Simulation summary

SnSi3 in Fmm2
functional: DFT (PBE)
formation energy from the elements: 0.19 eV atom⁻¹

TaGe₂ in P6₂22, (0001) face, 6.7 Å film
functional: rVV10
vacuum work function: 4.44 eV

Ti₆GaAl₅ in C2/m, (001) face, 17.8 Å film
functional: DFT (PBEsol)
surface energy σ: 1.84 J m⁻²

cubic ZnTe, neutral Zn vacancy (V_Zn), 32-atom cell, Te-rich
functional: r2SCAN meta-GGA
defect formation energy: 1.27 eV

orthorhombic NaO₄Cl in Cmcm, (001) face, 7.1 Å film
functional: DFT (PBEsol)
mean nearest-neighbour distance: 1.605 Å
height difference between the highest and lowest nuclei in the film: 5.991 Å
shortest interatomic distance: 1.443 Å

LiPt3CdZn3 in P-4m2, neutral Zn vacancy (next to 4 Cd, 4 Pt and 4 Zn), 32-atom cell
functional: DFT (PBEsol)
average outward breathing displacement of the defect's nearest neighbours: -0.055 Å
largest displacement of a host atom: 0.267 Å

lautite (CuAsS) in Pnma
functional: DFT (PBEsol)
volume per atom: 18.8 Å³/atom
experiment: volume 19.35 Å³/atom (298 K, diffraction)

Mg2Zn in P-62m, (10-10) surface, 13.9 Å film
functional: WC
remark: doubtful: it includes the strain energy of another functional's geometry
surface energy σ: 0.91 J m⁻²

BaPbO₃ in Imma
functional: DFT (PBE)
computed bandgap: 0.20 eV

BiSbSTe₂ in R3m, two-dimensional (2D) nanosheet, 2 layers
functional: MS2
remark: doubtful
electron affinity (EA): 4.04 eV

ScAl₃N₄ in Pmm2, neutral Sc vacancy (V_Sc), 32-atom cell
functional: r2SCAN meta-GGA
net spin magnetisation per cell: 3 Bohr magnetons
largest on-site spin moment: 0.502 Bohr magnetons

RuNi in P4/mmm, (110) face, 5.4 Å film
functional: DFT-LDA
remark: doubtful: it includes the strain energy of another functional's geometry
surface energy σ: 3.14 J m⁻²

Zr₃SnC₄ in P4̄3m
functional: HSE06 hybrid DFT
computed bandgap: 1.27 eV

InAlO3 in R3c, (11-20) surface, 10.4 Å film
functional: HSE06@PBE
computed bandgap: 3.25 eV

MgCdO2 in Pm
functional: MACE-MPA-0 (machine-learned potential)
elastic Debye temperature θD: 339.7 K

α-PbO2-type SnO₂ in Pbcn, (001) face, 5.2 Å film
functional: DFT-LDA
electron affinity (EA): 6.76 eV
experiment: SnO2 (P42/mnm): electron affinity 4.8 eV

Ga₂SbBi in I4̄2d, (110) face, 4.5 Å film
functional: DFT (PBE)
VBM depth below vacuum: 4.62 eV

Y₂ScInN₄ in I4/mmm, (100) face, 9.5 Å film
functional: PBE0
VBM depth below vacuum: 4.30 eV

In3Ga2P3As2 in Cm, Sn substituting for In (site 2 of 3), 1 in 9
functional: DFT (PBE)
length of lattice vector a: 7.255 Å
unit cell dimension b: 4.184 Å
c lattice constant: 17.07 Å
average distance from the dopant site to its 4 nearest neighbors: 2.619 Å
atomic volume change ΔΩ/Ω0: 1.198 %

LiMgAs in P4/nmm, (100) face, 9.8 Å film
functional: DFT (PBEsol)
surface energy σ: 0.91 J m⁻²

ScAg, (110) slab, about 10 Å thick
functional: r2SCAN+rVV10
vacuum work function: 3.79 eV

WMo₂ in P3̄m1
functional: DFT-LDA
density of states within about 0.2 eV of the Fermi energy: 0.578 states/eV per atom
average Fermi velocity: 7.430 10⁵ m/s

Mn₂FeCo₅ in C2/m
functional: DFT (PBEsol)
mean bond length at the Fe site for 8-fold coordination: 2.421 Å
mean bond length at the Co site for 8-fold coordination: 2.421 Å

TiGaSb in Fdd2
functional: DFT-LDA
density of states within about 0.2 eV of the Fermi energy: 0.377 states/eV per atom

Ti₄S₂Se₃Te₃ in P3m1, substitutional Sb on the Ti site (Sb_Ti) (next to 3 S and 3 Se), 25% Sb
functional: r2SCAN+rVV10
length of lattice vector a: 3.610 Å
c lattice constant: 26.15 Å
average distance from the dopant site to its 6 nearest neighbors: 2.730 Å
atomic volume change ΔΩ/Ω0: 4.123 %

W2Te3S, sheet
functional: HSE06 hybrid DFT
remark: doubtful
VBM depth below vacuum: 4.88 eV

SnGeSi6 in P-42m, neutral Sn-on-Si antisite (next to 1 Ge, 2 Si and 1 Sn), 32-atom cell
functional: DFT (PBE)
average outward breathing displacement of the defect's nearest neighbours: 0.173 Å
largest displacement of a host atom: 0.178 Å

ZrTiN₂ in P4/mmm, (110) face, 4.5 Å film
functional: DFT (PBE)
vacuum work function: 2.50 eV

In₃Al₂GaSe₆, two-dimensional (2D) nanosheet
functional: HSE06@PBE
remark: doubtful
electron affinity (EA): 3.60 eV

CrOBr, two-dimensional (2D) nanosheet
functional: HSE06 hybrid DFT
electron affinity (EA): 3.96 eV

Ta₂Co in I4/mcm, substitutional Fe on the Co site (Fe_Co), under -1% of biaxial strain in the (001) plane, 25% Fe
functional: DFT (PBE)
length of lattice vector a: 6.065 Å
c lattice constant: 5.044 Å
average distance from the dopant site to its 10 nearest neighbors: 2.580 Å
atomic volume change ΔΩ/Ω0: 0.584 %

TiNbCN in P3m1, (112̄0) face, 4.4 Å film
functional: vdW-DF-cx
vacuum work function: 3.49 eV